DFT results

We ran vdW-DF-cx on AgTeF6 (Fm-3m) (+1.6% biaxial strain in the (111) plane) and found that its volume is 20.4 Å³ per atom. We ran LDA on Ti4W (R-3m, No. 166) and found that its volume is 15.8 Å³ per atom. When unstrained Cu (Fm-3m) is measured, the volume is 11.81 Å³/atom (diffraction). When Cu (Fm-3m) (+2% uniaxial strain along [110]) is calculated with PET-OMat-S (machine-learned potential), the volume is 11.8 Å³ per atom. When Ti5TaSb2 (P-4m2, No. 115) is calculated with PET-OMat-S (machine-learned potential), the volume is 17.9 Å³ per atom. When 2H-SnS2 (pressure: 3 GPa) is calculated with rev-vdW-DF2, the volume is 21.3 Å³ per atom. Measurements on SeO2 (P42/mbc) find a volume of 14.75 Å³/atom (286 K, diffraction). When α-SeO2 is calculated with r2SCAN+D3(BJ), the volume is 14.7 Å³ per atom. We ran HSE06 on La6Ge2Se3S (C2, No. 5) and found that its volume is 28.7 Å³ per atom. Experimentally, TaTe4 (P4cc) has a volume of 28.89 Å³/atom (diffraction). We ran HISS+SOC on TaTe4 (P4/mcc, No. 124) and found that its volume is 29.3 Å³ per atom. When SnGeAs2Se2 (Pnna, No. 52) is calculated with LDA, the volume is 25.7 Å³ per atom. We ran mBEEF on SrPdBr6 (R-3m, No. 166) and found that its volume is 36.0 Å³ per atom. We ran HSE06 on ZnAlBO4 (I-4) (at 12 GPa) and found that its volume is 9.5 Å³ per atom. When TaTi2InB (P4/mmm, No. 123) is calculated with r2SCAN, the volume is 16.3 Å³ per atom.